Computed values

HSE06 run on ordered Ga0.5Al0.5N (space group No. 166), P = 6 GPa finished: calculated minimum direct band gap = 4.174 eV
r2SCAN run on lutetium tantalate (LuTaO4) (space group No. 88) finished: cell volume per atom = 11.9 Å^3/atom; vs lab value: LuTaO4 (P2/c): volume = 11.92 Å³/atom (diffraction)
PBEsol run on ordered Mg0.5Cd0.5B2 (space group No. 47) finished: electronic density of states near the Fermi level (within about 0.4 eV) = 0.212 states/eV per atom, MgB2–CdB2 mixing energy (P6/mmm endmembers as reference) = 4.864 meV atom⁻¹
SevenNet-l3i5 (machine-learned potential) run on Na3AgTe (space group No. 176) finished: formation energy per atom = -0.53 eV atom⁻¹